DFT results

tetragonal AgBi2PSe2 [I-4m2] | r2SCAN meta-GGA (remark: doubtful) | lattice parameter c: 18.54 Å
tetragonal CHN, at 3 GPa | HSE06+D3 | calculated smallest valence-to-conduction band gap at the same k-point: 7.898 eV
tetragonal Rh8Cu [I4/mmm], at 16 GPa | PET-MAD-S 1.6 (machine-learned potential) | average volume per atom: 12.8 A^3/atom
rhombohedral La4Pb3 [R-3] | HISS (remark: doubtful) | average volume per atom: 35.5 A^3/atom; vs experimental value: La4Pb3 (I-43d): volume = 33.81 Å³/atom (diffraction)
tetragonal Mn2Fe3Pt5 [P4/mmm] | GGA-PBEsol (remark: not the ground state) | mean density of states in a window of roughly ±0.2 eV centred on E_F: 0.770 states/eV per atom | near-E_F spin polarization: -20.90 % | G_VRH: 94.59 GPa | isotropic Young's modulus in the Voigt–Reuss–Hill (VRH) scheme: 246.5 GPa | single-crystal elastic constant C11: 371.5 GPa | single-crystal elastic constant C12: 74.50 GPa
monoclinic SbTeSe4 [P2/m] | optPBE-vdW | mean density of states in a window of roughly ±0.4 eV centred on E_F: 0.361 states/eV per atom
orthorhombic TiSSe [I2_12_12_1], +2% uniaxial strain along [010], other dimensions held | WC | calculated band-gap energy: 0.95 eV
delta′-NbN, +1.12% shear strain between [0001] and [1-100] | GGA-PBEsol | mean density of states in a window of roughly ±0.2 eV centred on E_F: 0.206 states/eV per atom | avg. Fermi velocity v_F: 4.703 10⁵ m/s | total energy per atom referenced to zero strain: 0.866 meV per atom | shear stress: 2.376 GPa
orthorhombic Cu2CdSiS4 [Pmn2_1], at 2.5 GPa | HSE06 hybrid DFT | calculated smallest valence-to-conduction band gap at the same k-point: 2.487 eV | median photon energy of the optical transitions: 7.149 eV; vs experimental value: Cu2CdSiS4 (orthorhombic, Pmn21) at ambient pressure: band gap = 2.45 eV
Hg3Zn3Se4Te2 [P3m1] | M08-SO | calculated smallest valence-to-conduction band gap at the same k-point: 1.433 eV
orthorhombic LaCuZn2Si [Imm2] | r2SCAN meta-GGA | ρ: 6.597 g/cm3 | mean NN distance: 2.611 Å | a-axis lattice constant: 4.186 Å | b-axis length: 4.220 Å | lattice parameter c: 10.30 Å | Cu-site bond length averaged over the 4 nearest neighbours: 2.491 Å
tetragonal TiNbSb [P4/nmm] | MS0 | average volume per atom: 18.4 A^3/atom
monoclinic Sn3PbO8 [Pm], -2% biaxial strain in the (001) plane | HSE06 hybrid DFT | calculated smallest valence-to-conduction band gap at the same k-point: 2.104 eV | median photon energy of the optical transitions: 9.311 eV
tetragonal MgCu2SnS4 [P-42m] | GW (G₀W₀@r2SCAN) | calculated smallest valence-to-conduction band gap at the same k-point: 0.966 eV; vs experimental value: MgCu2SnS4 (I-42m): band gap = 1.6 eV
tetragonal Ti2NbGa2 [P4/mbm] | PET-OMat-S (machine-learned potential) (remark: without LO-TO splitting) | highest-frequency Γ mode without LO–TO splitting: 325 cm^-1
trigonal ScTlSe2O8 [P-3m1] | BLYP | ΔH_f: -1.14 eV per atom